Simulation summary

[r2SCAN] Ga2AlV3O12 (gallium aluminum vanadium oxide) (space group P-1): shear modulus = 90 GPa, Young's modulus = 229 GPa
[r2SCAN] Hf3ZrN4 (hafnium zirconium nitride) (space group P6_3/mmc), (10-12)-oriented surface: surface energy = 2.1 J/m2
[HSE06] Ba3Gd4O9 (barium gadolinium oxide) (space group R32): calculated band gap = 4.6 eV
[r²SCAN+rVV10] IrPdPt intermetallic (space group P-3m1): calculated band gap = 0.0 eV
[r2SCAN] SnTa2O6 (tin tantalum oxide) (space group P2/c): net magnetic moment = 0.0 μB/atom
[r²SCANh, of the electrons alone, at long wavelengths] SnGeS2 (space group Pmc2_1): birefringence = 0.166, refractive index = 3.135
[Meep, on r²SCAN with the gap of HSE06] Al3Ga2SeI9 (space group P1): wire-grid extinction ratio at 193 nm = 41.7 dB, wire-grid transmittance at 193 nm = 27 %
[r2SCAN] La2MoO6 (lanthanum molybdenum oxide) (space group I4_1/acd): formation energy = -3.2 eV/atom
[r2SCAN] Tl2Ta4O11 (thallium tantalum oxide) (space group C2/c), (311)-oriented surface: surface energy = 0.8 J/m2
[r2SCAN] spinel Co2MgO4: density = 5.19 g/cm³, energy above competing phases = -32 meV/atom, cohesive energy = 5.06 eV/atom
[HSE06] Mg2Ba4B3C9O15N9 (space group P1): formation energy = -1.6 eV/atom
[r²SCAN+U] CuZn4O5 (copper zinc oxide) (space group I-4): calculated least direct gap = 1.07 eV
[r²SCAN+rVV10] K2Hg2CdS4 (potassium mercury cadmium sulfide) (space group Pbcn): density = 5.10 g/cm³, energy above competing phases = -16 meV/atom, cohesive energy = 2.71 eV/atom
[r2SCAN] LiAgIn2Te4 (lithium silver indium telluride) (space group I-4): formation energy = -0.6 eV/atom
[HSE06] GdFe3O6 (gadolinium iron oxide) (space group Pnma): calculated band gap = 2.7 eV
[r2SCAN] Lu2CrTh3O12 (lutetium chromium thorium oxide) (space group P-42m): net magnetic moment = 0.0 μB/atom
[r2SCAN] ScCoSb (space group F-43m): shear modulus = 61 GPa, Young's modulus = 150 GPa
[r²SCAN+rVV10] RbNaNb2Se4 (space group P63/mmc): net magnetic moment = 0.0 μB/atom
[HSE06] wolframite-type TaInO4: calculated band gap = 5.3 eV
[r²SCAN+rVV10] Ni2TaTeSe (space group Pnma): calculated band gap = 0.0 eV
[G0W0 from r²SCAN] ZnSiAs2 (space group Pna2_1), start: r²SCAN, carriers: holes: hole mass by G0W0, in the lightest direction = 0.21 mₑ, hole mass by G0W0, in the heaviest direction = 0.95 mₑ, assured density-of-states mass of the holes by G0W0 = 0.42 mₑ, complexity factor of the holes by G0W0 = 1.1, assured complexity factor of the holes by G0W0 = 1.1
[HSE06] BiSb3Te6 (space group R-3m): calculated least direct gap = 0.52 eV; vs lab value: BiSb3Te6 (alloy, R-3m): band gap = 0.17 eV (FTIR absorption edge)
[G0W0 from r²SCAN] BeAl2S4 (beryllium aluminum sulfide) (space group Fd-3m): complexity factor of the holes by G0W0 = 19.2, hole mass by G0W0, in the lightest direction = 0.66 mₑ, hole mass by G0W0, in the heaviest direction = 0.66 mₑ, assured complexity factor of the holes by G0W0 = 19.2, assured density-of-states mass of the holes by G0W0 = 4.71 mₑ
[HSE06] NaSi2P3 (space group Cmc2_1), temperature: 300: lattice thermal conductivity in its best direction at 300 K by the Boltzmann equation in HSE06 = 5.57 W/(m K), mean lattice thermal conductivity with one isotope of each element at 300 K by the Boltzmann equation in HSE06 = 4.73 W/(m K), share of the heat-carrying phonons' scattering that is by four-phonon collisions at 300 K by the Boltzmann equation in HSE06 = 15.7 %, free path beyond which half of the heat is carried at 300 K by the Boltzmann equation in HSE06 = 62.9 nm, lattice thermal conductivity along a at 300 K by the Boltzmann equation in HSE06 = 3.87 W/(m K), lattice thermal conductivity along b at 300 K by the Boltzmann equation in HSE06 = 5.57 W/(m K)
[r2SCAN] MnScGaS4 (manganese scandium gallium sulfide) (space group Pnma), (100)-oriented surface: surface energy = 0.6 J/m2
[r2SCAN] Cu2Be11Te12 (copper beryllium telluride) (space group P3m1): volume = 22 Å³/atom
[Meep, on r²SCAN] W2OsN (tungsten osmium nitride) (space group P-6m2): wire-grid extinction ratio at 365 nm = 51.8 dB, wire-grid transmittance at 365 nm = 54 %
[r2SCAN] LiYAlB6 (lithium yttrium aluminum boride) (space group Pmma): net magnetic moment = 0.0 μB/atom
[r2SCAN] LaOSe (space group Cmce), temperature: 300: lattice thermal conductivity along c at 300 K by the Boltzmann equation in r2SCAN = 3.37 W/(m K)
[anisotropic Eliashberg theory in r²SCAN] Li2CuAlSi2 (lithium copper aluminum silicide) (space group P-4m2), spin-orbit: if heavy: superconducting temperature by anisotropic Eliashberg theory in r2SCAN, with any correction for spin-orbit coupling = 0.1 K
[r²SCAN, static, by perturbation theory] BONH2 (space group Pna2_1): largest static d for like polarisations = 1.50 pm/V, powder-averaged static d = 1.28 pm/V
[r2SCAN] TiFe6Co intermetallic (space group I4/mmm): bulk modulus = 170 GPa